DFT results

Calculations on HfMoCo2Si2 (Pmn21) with SevenNet-l3i5 (machine-learned potential) yield a volume of 13.5 Å³/atom.
Calculations on Ba3PbS2O10 (Cm, monoclinic) with PW91 yield a formation energy of -2.10 eV/atom.
With PET-OMAD-S (machine-learned potential), we obtain for ordered Cd0.5Zn0.5Te (P3m1, trigonal) a volume of 31.1 Å³/atom.
With HSE06@PBE, we obtain for the (100) face of ordered Ga0.2Al0.8P (Imm2, orthorhombic) (7.7 Å film) an ionization energy of 6.17 eV.
With EAM (force field), we obtain for Ag3Al4 (R3m, rhombohedral) (remark: doubtful: it relaxed to a cell whose proportions differ from the given one's by over 8%) an elastic constant C44 of 26.26 GPa.
Calculations on a sheet of rhombohedral GeSe (R3m) (3 layers) with rev-vdW-DF2 yield a mean distance to the nearest neighbour of 2.588 Å, a height between the outermost atoms of 9.177 Å and a mean spacing of the layers of 3.887 Å.
Calculations on galena (PbS) (Fm-3m, cubic) with r2SCAN meta-GGA yield a longitudinal speed of sound in a polycrystal of 3.720 km/s, a transverse speed of sound in a polycrystal of 2.094 km/s and an elastic Debye temperature of 232.7 K. As measured, it has a longitudinal speed of sound of 3.649 km/s (295 K, Voigt-Reuss-Hill average of measured elastic constants), a transverse speed of sound of 2.049 km/s (295 K, Voigt-Reuss-Hill average of measured elastic constants) and a Debye temperature of 220 K (calorimetric, average over 20-260 K).
With r2SCAN meta-GGA, we obtain for a Ta-on-W substitution (Ta_W) in W2MoSi6 (C222, orthorhombic) (1 in 8) a calculated gap between filled and empty levels of 0.000 eV.
Calculations on the (010) face of ordered GaAs0.5P0.5 (Cm, monoclinic) (11.7 Å film) with DFT-LDA (remark: doubtful: it includes the strain energy of another functional's geometry) yield a surface energy of 0.79 J/m2.
With r2SCAN meta-GGA, we obtain for neutral H at an interstitial site (H_i) in ordered NbS1.5Te0.5 (Pmn21, orthorhombic) (24-atom cell) a density of states within about 0.4 eV of the Fermi level of 0.550 states/eV per atom.
Calculations on the (110) face of cubic BAs (F-43m, cubic) (5.1 Å film) with DFT (PBE) yield a mean distance to the nearest neighbour of 2.054 Å, a distance between the film's outermost nuclei of 3.797 Å and a shortest distance between two atoms of 2.042 Å.
Calculations on Hg2Al3InSe8 (C2) with PW91 yield a mean electron effective mass of 0.15 m_e.
With DFT (PBEsol), we obtain for the (111) face of Cu (10.3 Å film) a surface energy of 1.66 J/m2. In experiments on Cu (Fm-3m), the mean surface energy is 1.7 J/m² (approximate, solid-vapour).
With DFT (PBEsol), we obtain for a P-on-S substitution (P_S) in a sheet of MoS2 (1 in 24) (remark: doubtful) a work function of 5.88 eV.
With MACE-MPA-0 (machine-learned potential), we obtain for a Cu-on-Ni substitution (Cu_Ni) (12-fold site) in Ti3Ni4 (R-3, rhombohedral) (1 in 16) a substitution energy of 0.63 eV.
Calculations on a Ge-on-Al substitution (Ge_Al) (site 4 of 4) in ordered AlP0.75Sb0.25 (R3m, rhombohedral) (1 in 16) with DFT (PBEsol) yield a lattice constant a of 3.992 Å, a lattice constant c of 38.99 Å, a mean distance from the doped site to its 4 nearest neighbours of 2.436 Å and a change in volume per atom of 0.132 %.
Calculations on Au substituting for Ge (site 1 of 2) in SnGe2SeTe2 (Cm) (1 in 8) with r2SCAN meta-GGA yield a substitution energy of 0.31 eV.
Calculations on a (001) film of MgCuAl2 (about 11 Å thick, with In for the outermost Al) with DFT-LDA yield a work function of 4.43 eV.
With DFT (PBEsol), we obtain for NbWMo (P3m1, trigonal) a density of states within about 0.2 eV of the Fermi level of 0.490 states/eV per atom and a mean Fermi velocity of 7.701 10⁵ m/s.
Calculations on an Y-on-Sr substitution (Y_Sr) in Sr6GaN5 (P63/mcm, hexagonal) (1 in 12) with DFT (PBEsol) yield a lattice constant a of 6.570 Å, a lattice constant c of 12.85 Å, a mean distance from the doped site to its 3 nearest neighbours of 2.296 Å and a change in volume per atom of -1.957 %.
With r2SCAN meta-GGA, we obtain for the (001) surface of CdAs (Pbca) (12.3 Å film) an electron affinity of 4.02 eV.
Calculations on the (001) face of anatase-type ZrO2 (I41/amd, tetragonal) (8.0 Å film) with DFT (PBE) yield a calculated band gap of 3.31 eV. When ZrO2 (phase not stated) is measured, the band gap is 5.8 eV (gate oxide).
With TPSS, we obtain for InAl4GaN6 (Pm, monoclinic) an energy of mixing from InGa5N6 and InAl5N6 in the Pm structure of -1.465 meV/atom.
Calculations on CoNiGeSi (P21, monoclinic) with SevenNet-l3i5 (machine-learned potential) yield a formation energy of -0.38 eV/atom.